Ni<sub>8</sub>CrGe<sub>7</sub>Te<sub>8</sub>O<sub>48</sub> [C2, No. 5] | r2SCAN+U | volume 11 Å³/atom
NaY<sub>11</sub>C<sub>6</sub> [P3m1, No. 156] | r2SCAN | volume 23 Å³/atom
MoRh<sub>2</sub>Pt<sub>6</sub> [P-31m, No. 162] | r2SCAN | volume 15 Å³/atom
Ba8Sr8Ca7GdBiMo7O48 [P1] | r2SCAN | volume 14 Å³/atom
LaPdSbO [P4/nmm, No. 129] | r2SCAN | volume 21 Å³/atom
Ta2WRe4Al [I4/mmm] | r2SCAN | volume 16 Å³/atom
Y<sub>2</sub>MgNiO<sub>6</sub> [P2<sub>1</sub>/c, No. 14] | r2SCAN+U | volume 11 Å³/atom
titania [Pmmn, No. 59] | r2SCAN+rVV10 | volume 11 Å³/atom; vs experiment: TiO2 (P42/mnm): volume = 10.41 Å³/atom (diffraction)